With GGA-PBEsol, we obtain for Sc$_8$AgGa$_2$ (space group C2/m, No. 12) an a-axis lattice constant of 16.45 Å, a cell length b of 4.612 Å and a c lattice constant of 6.350 Å.

With LDA, we obtain for the (100) SrScIn surface (space group P4/nmm, No. 129) (9.8-Å-thick slab) an EA of 2.6 eV.

With GGA-PBEsol, we obtain for V$_3$Ir (space group Fm$\bar{3}$m, No. 225) a density of electronic states g(E) within roughly 0.4 eV on either side of the Fermi level of 0.817 states/eV per atom.

Calculations on the (100) surface of Cd2SnGeAs4 (space group I-42m) (8.8 Å film) with HSE06 yield an EA of 4.8 eV.

With r2SCAN+rVV10, we obtain for WCo$_4$Al (space group P$\bar{3}$m1, No. 164) a ΔH$_f$ of 0.0 eV per atom.

Calculations on the (110) Ag$_2$GeTe$_3$ surface (space group Cmc2$_1$, No. 36) (6.6-Å-thick slab) with HSE06 yield an EA of 4.1 eV.

With rVV10, we obtain for a sheet of ThOPo (space group P4/nmm) (1 layer) a ΔH$_f$ of -2.5 eV per atom.

Calculations on a neutral manganese vacancy (V$_{\mathrm{Mn}}$) in MnIr$_2$Co (space group P4/mmm, No. 123) (32-site supercell, all Δμ = 0 relative to the elemental phases) with PET-OMat-S (machine-learned potential) yield a defect formation enthalpy ΔH$_f$ of 2.4 eV.

Calculations on Ru substituting for Ag in chalcopyrite AgAlS2 (space group I-42d) (1 in 10) with DD-RSH-CAM yield a computed largest eigenvalue gap in the neighborhood of the Fermi level of 2.709 eV, a computed energy gap between occupied and unoccupied states of 2.709 eV, a total spin moment per cell of 3 μB and a maximum local spin moment of 2.316 μB. In experiments on undoped AgAlS2 (I-42d), the band gap is 3.13 eV (single crystal, room-temperature gap).

With r²SCAN, we obtain for a (0001) film of Co2Se3 (about 10 Å thick, with Mn for the outermost Co) a total magnetic moment per atom of 0.4 Bohr magnetons per atom.

Calculations on a cobalt atom occupying a palladium lattice site (Co$_{\mathrm{Pd}}$) (next to 8 Pd, 2 Pt and 2 Rh) in RhPtPd$_6$ (space group P4/mmm, No. 123) (1-in-24 replacement) with GGA-PBEsol (remark: doubtful) yield a total spin moment per cell of 7.814 μB.

Calculations on MgHgPbSiP4 (space group I-4) with HSE06 yield a computed bandgap energy of 1.4 eV.

With LDA, we obtain for V7Mo2 (space group C2/m) a density of electronic states g(E) within roughly 0.2 eV on either side of the Fermi level of 1.371 states/eV per atom.

With GGA-PBEsol, we obtain for BaCuO2 (space group P3121) an incompressibility of 84 GPa. As measured, BaCuO2 (Im-3m) has a bulk modulus of 114 GPa.

Calculations on Rb$_2$MnBr$_4$ (space group I4/mmm, No. 139) with M05 yield a computed largest eigenvalue gap in the neighborhood of the Fermi level of 5.670 eV, a computed energy gap between occupied and unoccupied states of 5.670 eV and a maximum local spin moment of 4.551 μB.

With HSE12s, we obtain for the (110) surface of Ra2TlTaO6 (space group Fm-3m) (9.0 Å film) a computed minimum direct band gap of 1.931 eV.